rhombohedral HfGe2Si3N8 [R-3m, rhombohedral] was studied in hybrid DFT (HSE06), where its theoretical largest gap near EF equals 2.404 eV and its theoretical energy gap between occupied and unoccupied states equals 2.404 eV.
O substituting for N in VNCl4 [P-1] (1 in 6) was studied in LC-ωPBE, where its theoretical largest gap near EF equals 7.958 eV, its theoretical energy gap between occupied and unoccupied states equals 7.958 eV and its net spin magnetization integrated over the cell equals 1 Bohr magnetons.
Within hybrid DFT (HSE06), a neutral Sb vacancy (site 2 of 4) in InGa6Sb7 [P1] (28-atom cell) is found to have a theoretical largest gap near EF of 0.215 eV and a theoretical energy gap between occupied and unoccupied states of 0.000 eV.
Within DFT (PBEsol), a neutral Li interstitial in Ge3Si3N8 [P3] (28-atom cell) is found to have a theoretical largest gap near EF of 3.023 eV and a theoretical energy gap between occupied and unoccupied states of 0.000 eV.
Within HISS, a neutral Cd-on-Zn antisite (site 1 of 3) in Cd5Zn3Se8 [Cm] (32-atom cell) is found to have a theoretical largest gap near EF of 2.095 eV and a theoretical energy gap between occupied and unoccupied states of 2.095 eV.
A substitutional Pd impurity at the Te site (Pd_Te) (site 5 of 5) in rhombohedral Ga7Te10 [R32, rhombohedral] (site fraction 1/20) was studied in RS-DDH, where its theoretical largest gap near EF equals 1.162 eV and its theoretical energy gap between occupied and unoccupied states equals 1.162 eV.
Within hybrid DFT (HSE06), trigonal ordered Cd0.875Zn0.125Se0.625Te0.375 [P3m1, trigonal] is found to have a theoretical largest gap near EF of 0.925 eV and a theoretical energy gap between occupied and unoccupied states of 0.925 eV.
Within SCAN0, a neutral vacant As site (Va_As) (next to 3 Al and 1 Ga) in trigonal ordered Ga0.25Al0.75P0.25As0.75 [P3m1, trigonal] (supercell of 32 atoms) (remark: doubtful) is found to have a theoretical largest gap near EF of 0.784 eV, a net spin magnetization integrated over the cell of 0.500 Bohr magnetons and a maximum local spin moment of 0.054 Bohr magnetons.
cubic LiZrPtGa [F-43m, cubic] was studied in hybrid DFT (HSE06), where its theoretical largest gap near EF equals 1.798 eV and its theoretical energy gap between occupied and unoccupied states equals 1.798 eV.
rocksaline MgMoN2 was studied in hybrid DFT (HSE06), where its theoretical largest gap near EF equals 1.249 eV and its theoretical energy gap between occupied and unoccupied states equals 1.249 eV.
A substitutional Si impurity at the Ga site (Si_Ga) (4-fold site) in monoclinic ordered Mg0.5Zn0.5Ga2O4 [C2/m, monoclinic] (site fraction 1/8) was studied in r2SCAN+D4, where its theoretical largest gap near EF equals 2.249 eV and its theoretical energy gap between occupied and unoccupied states equals 0.000 eV. In experiments on undoped Mg0.5Zn0.5Ga2O4 (alloy, Fd-3m), the band gap is 4.75 eV (optical absorption).
Within RS-DDH, ilmenite-type zinc metasilicate [R-3, rhombohedral] is found to have a theoretical largest gap near EF of 6.992 eV and a theoretical energy gap between occupied and unoccupied states of 6.992 eV.
Neutral antisite Al on the Ga sublattice (Al_Ga) (site 3 of 4) in monoclinic Ga2AlN3 [Pm, monoclinic] (supercell of 24 atoms) was studied in LAK, where its theoretical largest gap near EF equals 3.483 eV and its theoretical energy gap between occupied and unoccupied states equals 3.483 eV. Experimentally, Ga2AlN3 (alloy, P63mc) has a band gap of 4.09 eV (film, photoluminescence peak).
Within hybrid DFT (HSE06), triclinic ordered CdS0.2Se0.2Te0.6 [P1, triclinic] is found to have a theoretical largest gap near EF of 1.184 eV and a theoretical energy gap between occupied and unoccupied states of 1.184 eV.
A substitutional Li impurity at the Cd site (Li_Cd) in α-cadmium diphosphide (site fraction 1/8) was studied in DD-PBE0, where its theoretical largest gap near EF equals 1.753 eV and its theoretical energy gap between occupied and unoccupied states equals 0.000 eV. Experiment gives undoped CdP2 (phase not stated) a band gap of 2.02 eV.
Within HSE06@PBE, antifluorite lithium sulfide [Fm-3m, cubic] is found to have a theoretical largest gap near EF of 4.306 eV and a theoretical energy gap between occupied and unoccupied states of 4.306 eV.